{"compound": "CsCl-type TiRu", "system": "+0.75% axial strain in the [111] direction", "method": "HSE06", "remark": "doubtful: the run may have ended in a false, metastable or unconverged electronic or spin state", "density of states within about 0.2 eV of the Fermi energy [states/eV per atom]": 0.148}
{"compound": "Y4Ir7Pb6", "space_group": "#229", "method": "HSE06", "average volume per atom [Å³ per atom]": 20}
{"compound": "Mo3VS8", "space_group": "#187", "system": "under an applied pressure of 1.5 GPa", "method": "r²SCAN+rVV10", "density of states within about 0.4 eV of the Fermi energy [states/eV per atom]": 0.102, "DOS spin polarization near EF [%]": -49.71, "largest local magnetic moment (spin contribution) [μ_B]": 0.960}
{"compound": "MgCd4Zn3S8", "space_group": "#156", "system": "+1.6% axial strain in the [0001] direction", "method": "r2SCAN", "average electron effective mass [m_0]": 0.20}
{"compound": "LiMnAs", "space_group": "#129", "method": "revTPSS", "remark": "not the ground state", "theoretical bandgap energy [eV]": 0.0}
{"compound": "CaNi2As2", "space_group": "P4/nmm", "method": "HSE06", "theoretical bandgap energy [eV]": 0.0, "experimental value": "CaNi2As2 (I4/mmm): band gap 0 eV (a metal, no gap)"}
{"compound": "Cu6TaVTe8", "space_group": "#115", "system": "+1% biaxial strain parallel to (110)", "method": "MACE-MPA-0 (machine-learned potential)", "average volume per atom [Å³ per atom]": 27}
{"compound": "NbMoSi2C4", "space_group": "#156", "system": "P3m1 ordering, 20% unlike pairs", "method": "mBEEF", "remark": "doubtful: it includes the strain energy of another functional's geometry", "relative energy taking the P3m1 atomic ordering with 40% unlike-species pairs as zero [meV/atom]": -95.51}
{"compound": "CaSnCl6", "space_group": "#149", "method": "r2SCAN", "elastic stiffness coefficient c33 [GPa]": 49.52, "elastic stiffness coefficient c44 [GPa]": 18.32, "VRH Poisson's ratio": 0.291, "polycrystalline P-wave velocity [km s⁻¹]": 3.909, "polycrystalline transverse sound velocity [km s⁻¹]": 2.123, "θD^el [K]": 236.9}
{"compound": "WMoS3Se", "system": "2D form", "method": "WC", "average electron effective mass [m_0]": 0.40}
{"compound": "Mn2Zr2CGe2", "space_group": "#139", "method": "PBEsol", "formation energy per atom [eV atom⁻¹]": -0.7}
{"compound": "CoNi3Cu4", "space_group": "Cmm2", "method": "optB88-vdW", "density of states within about 0.2 eV of the Fermi energy [states/eV per atom]": 1.151, "DOS spin polarization near EF [%]": -60.36, "largest local magnetic moment (spin contribution) [μ_B]": 1.499}
{"compound": "VPt3Zn2", "space_group": "P4/mmm", "system": "+0.8% biaxial strain in the (001) plane", "method": "r2SCAN", "a [Å]": 2.808, "c-axis length [Å]": 10.86, "mass density [g cm⁻³]": 14.87, "average nearest-neighbor distance [Å]": 2.671, "shortest bond length from Pt to its first coordination sphere [Å]": 2.665, "longest Pt–neighbour distance in the first coordination sphere [Å]": 2.808}
{"compound": "In3GaTe4", "system": "2D form, uniaxially strained by +0.75% along a shortest lattice vector", "method": "rSCAN", "remark": "doubtful", "conduction band minimum below the vacuum level [eV]": 4.1}
{"compound": "Nb6PdGa", "space_group": "#147", "method": "MACE-MPA-0 (machine-learned potential)", "B0 [GPa]": 148}
{"compound": "Lu8AsP3Sb4", "space_group": "#139", "method": "PET-OMat-S (machine-learned potential)", "lowest zone-center optical phonon frequency (negative if imaginary) [cm⁻¹]": 36.21}
{"compound": "Cr2Mn4Al3", "space_group": "#164", "method": "PET-OMat-S (machine-learned potential)", "arithmetic mean of the Voigt and Reuss shear moduli [GPa]": 88.13, "Hill-averaged Young's modulus [GPa]": 220.5, "elastic stiffness coefficient c11 [GPa]": 276.9, "elastic stiffness coefficient c12 [GPa]": 95.33, "elastic stiffness coefficient c13 [GPa]": 64.36, "elastic stiffness coefficient c33 [GPa]": 328.8}
{"compound": "Ru2PdNiSiGe3", "space_group": "#1", "system": "P1 ordering, 17% unlike pairs", "method": "r2SCAN", "mass density [g cm⁻³]": 8.828, "average nearest-neighbor distance [Å]": 2.416, "a [Å]": 6.344, "cell length b [Å]": 6.477, "c-axis length [Å]": 7.177}
{"compound": "Al5N3As2", "space_group": "#5", "method": "SevenNet-0 (machine-learned potential)", "formation energy per atom [eV atom⁻¹]": -0.7}
{"compound": "zinc-blende SnC", "space_group": "#216", "method": "PBEsol", "relative energy E_rel (reference: P3m1 structure) [meV/atom]": 1.60}
{"compound": "IrCu4Al5", "space_group": "#12", "method": "HISS", "average volume per atom [Å³ per atom]": 14}
{"compound": "Ni2AgCu5", "space_group": "C2/m", "system": "+1% biaxial strain in the (010) plane", "method": "PBEsol", "remark": "doubtful: the average over energy may be far from the value at the Fermi level itself, and can even change the other way", "density of states within about 0.2 eV of the Fermi energy [states/eV per atom]": 0.557}
{"compound": "BaPd2Ga", "space_group": "#166", "system": "-0.5% biaxial strain parallel to (0001)", "method": "MACE-MPA-0 (machine-learned potential)", "average volume per atom [Å³ per atom]": 24}
{"compound": "Sc4ZrAg", "space_group": "P4/mmm", "system": "+1.6% biaxial strain in the (001) plane", "method": "HSE06", "density of states within about 0.2 eV of the Fermi energy [states/eV per atom]": 0.838, "total energy per atom referenced to zero strain [meV/atom]": 4.380, "mean in-plane normal stress in the tension-positive convention [GPa]": 1.742}
{"compound": "Cs4Au2BiP", "space_group": "Amm2", "method": "DD-RSH-CAM", "theoretical minimum direct energy gap [eV]": 1.665}
{"compound": "BiNi2F9", "space_group": "#150", "method": "optB88-vdW", "remark": "doubtful: it includes the strain energy of another functional's geometry", "formation energy per atom [eV atom⁻¹]": -2.1}
{"compound": "La2Te2S", "space_group": "#166", "method": "GW (G0W0@r²SCAN)", "theoretical bandgap energy [eV]": 2.0}
{"compound": "L12 FePd3", "space_group": "#221", "system": "AFM, alternating (111) planes", "method": "r2SCAN", "magnetic moment [μ_B/atom]": 0.0, "experimental value": "FePd3 (Cu3Au type, Pm-3m): saturation moment per atom 1.1 μB (polycrystal, atomically ordered, extrapolated to 0 K, magnetisation)"}
{"compound": "TiNi6Zn", "space_group": "#187", "method": "SevenNet-l3i5 (machine-learned potential)", "arithmetic mean of the Voigt and Reuss shear moduli [GPa]": 61.05, "Hill-averaged Young's modulus [GPa]": 165.8, "elastic stiffness coefficient c11 [GPa]": 293.4, "elastic stiffness coefficient c12 [GPa]": 167.6, "elastic stiffness coefficient c13 [GPa]": 131.4, "elastic stiffness coefficient c33 [GPa]": 298.1}
{"compound": "rhombohedral Sb", "space_group": "R-3m", "method": "BEEF-vdW", "average volume per atom [Å³ per atom]": 34, "experimental value": "volume 30.21 Å³/atom (299 K, diffraction)"}
{"compound": "Ge5Si3C6", "space_group": "#8", "method": "PET-OMat-S (machine-learned potential)", "θD^el [K]": 654.8}
{"compound": "LiFeSe2", "space_group": "#141", "method": "PBEsol", "average volume per atom [Å³ per atom]": 17}